compound, symmetry, theory, volume [Å³ per atom], expt.
AlNaS2, "R3m, rhombohedral", AM05, 18.2, -
A15 IrNb3, -, DFT (LDA), 16.3, volume = 16.92 Å³/atom (diffraction)
PtSbTe, "Pmn21, orthorhombic", BLYP, 27.5, -
Al5RuTi2, "Cmmm, orthorhombic", PET-MAD-S 1.6 (machine-learned potential), 15.0, -
Ir2Ti, "Cmmm, orthorhombic", hybrid DFT (HSE06), 14.3, -
BeHg3Se2Te2, "R3m, rhombohedral", DFT-PBEsol, 28.6, -
AlNaSe2, "C2, monoclinic", DFT-PBEsol, 36.7, AlNaSe2 (C2/c): volume = 24.88 Å³/atom (diffraction)
FeCoSi2, C2/m, PET-OMat-S (machine-learned potential), 10.6, -